DFT results

r2SCAN+rVV10 predicts that Y2MgSb4 (P-4m2) has a mean atomic volume of 28 Å3/atom. r2SCAN+U+rVV10 predicts that Na3In3VCl8 (R-3m) has a mean atomic volume of 27 Å3/atom. DFT-r2SCAN predicts that Cu2AuGa (I-4m2) has a mean atomic volume of 14 Å3/atom. DFT-r2SCAN predicts that Zn5GaAl2 (Immm) has a mean atomic volume of 16 Å3/atom. DFT-r2SCAN gives CeCoPH (P4/nmm) a mean atomic volume of 14 Å3/atom. DFT-r2SCAN predicts that La2MoN4 (P2_1/c) has a mean atomic volume of 16 Å3/atom. r2SCAN+rVV10 predicts that C6H8Cl2CuN2 (C2/m) has a mean atomic volume of 10 Å3/atom. In experiments on it, the volume is 10.72 Å³/atom (93 K, diffraction). DFT-r2SCAN predicts that LaYZn2Ge2 (P6_3/mmc) has a mean atomic volume of 22 Å3/atom. DFT-r2SCAN gives Sc3Cu3GeSi2 (P-62m) a mean atomic volume of 16 Å3/atom. DFT-r2SCAN predicts that Cu10Ge3 (P63) has a mean atomic volume of 13 Å3/atom. DFT-r2SCAN predicts that MnPt5Sb (P4/mmm) has a mean atomic volume of 17 Å3/atom. r2SCAN+U predicts that Cu2Mn3Cr(PO4)6 (P1) has a mean atomic volume of 12 Å3/atom. DFT-r2SCAN predicts that CaGa2O(BO3)2 (R32) has a mean atomic volume of 14 Å3/atom. DFT-r2SCAN predicts that Na4GaIr3S8 (R-3m) has a mean atomic volume of 18 Å3/atom. r2SCAN+rVV10 gives K2PbUSe4 (P2/m) a mean atomic volume of 30 Å3/atom. DFT-r2SCAN gives TiNbIr2 (P4/mmm) a mean atomic volume of 15 Å3/atom.